Simulation summary

Ca3SnTe4 [R-3m]
functional: DFT (r2SCAN)
volume: 32.7 Å³/atom

LaOI [R-3m]
functional: r2SCAN+rVV10
volume: 27.0 Å³/atom
experimental value: LaOI (P4/nmm): volume = 26.12 Å³/atom (diffraction)

hexagonal HfNiZn [#189]
functional: DFT (PBE)
volume: 15.4 Å³/atom

tetragonal Bi2WBr2 [#139]
functional: DFT (PBE)
volume: 39.0 Å³/atom

monoclinic Cs3RbTe4 [#6]
functional: r2SCAN+rVV10
volume: 42.6 Å³/atom

VO(AsO4) [P4/n]
functional: DFT (PBE)
volume: 14.8 Å³/atom
experimental value: VO(AsO4) (P21/c): volume = 11.92 Å³/atom (298 K, diffraction)

Sc5B10C4 [P2/m]
functional: DFT (r2SCAN)
volume: 9.7 Å³/atom

BaMgSiSe4 [Ama2]
functional: r2SCAN+rVV10
volume: 28.8 Å³/atom

hexagonal ZrBeP [#194]
functional: DFT (r2SCAN)
volume: 13.7 Å³/atom

rhombohedral RbZnP3O9 [#155]
functional: DFT (r2SCAN)
volume: 16.0 Å³/atom

tetragonal CoSb2O6 [#136]
functional: DFT (r2SCAN)
volume: 11.3 Å³/atom
experimental value: volume = 11.14 Å³/atom (diffraction)

rhombohedral KPt2Pb [#166]
functional: r2SCAN+rVV10
volume: 27.4 Å³/atom

hexagonal LaRh2Zn3 [#191]
functional: DFT (r2SCAN)
volume: 17.4 Å³/atom

monoclinic KTl3(CO3)Cl2 [#6]
functional: r2SCAN+rVV10
volume: 21.9 Å³/atom

monoclinic NaFeZr2F11 [#12]
functional: DFT (PBE)
volume: 14.9 Å³/atom
experimental value: volume = 14.17 Å³/atom (293 K, diffraction)

tetragonal Na2BeSnS4 [#82]
functional: DFT (r2SCAN)
volume: 22.5 Å³/atom

hexagonal GdCo3B2 [#191]
functional: DFT (r2SCAN)
volume: 10.8 Å³/atom
experimental value: volume = 11.29 Å³/atom (diffraction)

Sc2Sn [Pnma]
functional: DFT (PBE)
volume: 23.1 Å³/atom

orthorhombic Li2CdGeO4 [#31]
functional: DFT (PBE)
volume: 12.1 Å³/atom
experimental value: volume = 11.65 Å³/atom (diffraction)

MnOF [Pmn21]
functional: r2SCAN+U
volume: 11.0 Å³/atom

ullmannite-type NiSbSe
functional: DFT (PBE)
volume: 19.2 Å³/atom
experimental value: volume = 18.79 Å³/atom (diffraction)

rhombohedral NaMgVO4 [#148]
functional: r2SCAN+rVV10
volume: 13.6 Å³/atom

monoclinic KOs2O5(OH) [#9]
functional: r2SCAN+rVV10
volume: 13.4 Å³/atom

hexagonal LuTi3 [#194]
functional: DFT (r2SCAN)
volume: 19.8 Å³/atom

SrHfF4 [I4/mcm]
functional: DFT (r2SCAN)
volume: 16.3 Å³/atom

orthorhombic CsI [#63]
functional: hybrid DFT (HSE06)
volume: 54.2 Å³/atom
experimental value: CsI (Pm-3m): volume = 47.62 Å³/atom (diffraction)

rhombohedral K2CeGa6 [#166]
functional: DFT (r2SCAN)
volume: 26.0 Å³/atom

cotunnite-type SnCl2 [#62]
functional: r2SCAN+rVV10
volume: 26.2 Å³/atom
experimental value: volume = 26.49 Å³/atom (diffraction)

tetragonal Li3Ru4Rh2Si3 [#139]
functional: DFT (r2SCAN)
volume: 11.9 Å³/atom

orthorhombic OsBeSi [#62]
functional: DFT (r2SCAN)
volume: 11.4 Å³/atom

Sr8Cu3In4N5 [Immm]
functional: DFT (PBE)
volume: 22.9 Å³/atom
experimental value: volume = 22.43 Å³/atom (diffraction)

rock-salt InTe
functional: DFT (r2SCAN)
volume: 30.2 Å³/atom
experimental value: volume = 29.22 Å³/atom (diffraction)